Calculated properties

DFT (r2SCAN) gives Zr₃TaAl₂C₂ in P3m1 (uniaxially strained by +1.5% along [0001]) a volume of 16.6 Å³/atom.
DFT (r2SCAN) gives In₃GaP₄ in Cmmm a volume of 19.8 Å³/atom.
In the lab, TiCu2Al (Fm-3m) shows a volume of 13.66 Å³/atom (diffraction). EAM (force field) predicts that TiCu₂Al in P4mm (remark: doubtful: it relaxed to a cell whose proportions differ from the given one's by over 8%) has a volume of 14.7 Å³/atom.
PW91 predicts that CoAgZn₂ in P4/mmm has a volume of 13.8 Å³/atom.
As measured, RuSe2 (Pa-3) has a volume of 17.41 Å³/atom (diffraction). vdW-DF2 predicts that RuSe2 in P42/mnm has a volume of 23.6 Å³/atom.
DFT (PBE) predicts that ScBiFe₂O₆ in R3 (ISPIN = 1) has a volume of 10.8 Å³/atom.
DFT (PBEsol) gives SrCaZr₂O₆ in Cmmm a volume of 13.4 Å³/atom.
rigid-ion Morse (force field) predicts that 9R-barium germanate has a volume of 13.2 Å³/atom.
DFT (r2SCAN) predicts that InGa₂As₂Sb in P3m1 has a volume of 26.8 Å³/atom.
DFT (LDA) gives AgInSn2 in P-6m2 (-2% uniaxial strain along [11-20]) a volume of 24.6 Å³/atom.
SCAN predicts that Al₃PAs₂ in I-4m2 (uniaxially strained by +2.4% along [001]) has a volume of 22.2 Å³/atom.
MACE-MPA-0 (machine-learned potential) gives chalcopyrite magnesium silicon nitride ((001) biaxial strain, ε = +0.75%) a volume of 10.8 Å³/atom.
DFT (LDA) gives InGa₃S₄ in P3m1 a volume of 21.7 Å³/atom.
DFT (PBE) predicts that Co2PdPtCu4 in P4mm (+0.75% biaxial strain in the (001) plane) has a volume of 12.8 Å³/atom.
DFT (PBE) predicts that LaAuAl₃ in I4mm has a volume of 21.1 Å³/atom.
PET-OMAD-S+D3(BJ) (machine-learned potential) gives Ag₃AuI₄ in P3m1 a volume of 28.2 Å³/atom.
PBE+D3(BJ) gives WMoS₂Se₂ in Cm ((100) biaxial strain, ε = +1.5%) a volume of 19.0 Å³/atom.
In experiments on InN (P63mc) at ambient pressure, the volume is 15.39 Å³/atom (diffraction). DFT (PBE) predicts that hexagonal indium nitride (at a pressure of 3 GPa) has a volume of 15.6 Å³/atom.
DFT (PBEsol) predicts that sodium chromite (NaCrO₂) in C2/m ((001) biaxial strain, ε = -3%) has a volume of 9.6 Å³/atom.
PET-OMAD-S (machine-learned potential) predicts that HfC in P63mc has a volume of 14.5 Å³/atom.
SevenNet-0 (machine-learned potential) gives TiCr2Ta3C6 in P3 a volume of 11.0 Å³/atom.
DFT (PBEsol) predicts that SnSi₃ in R3m ((0001) biaxial strain, ε = +3%) has a volume of 24.4 Å³/atom.
DFT (PBEsol) predicts that SrTiPt₂Ga₂ in Imm2 (at a pressure of 0.5 GPa) has a volume of 19.1 Å³/atom.
GFN1-xTB (tight binding) predicts that Ge₃Si in P-3m1 ((11-20) biaxial strain, ε = -1%) has a volume of 23.5 Å³/atom.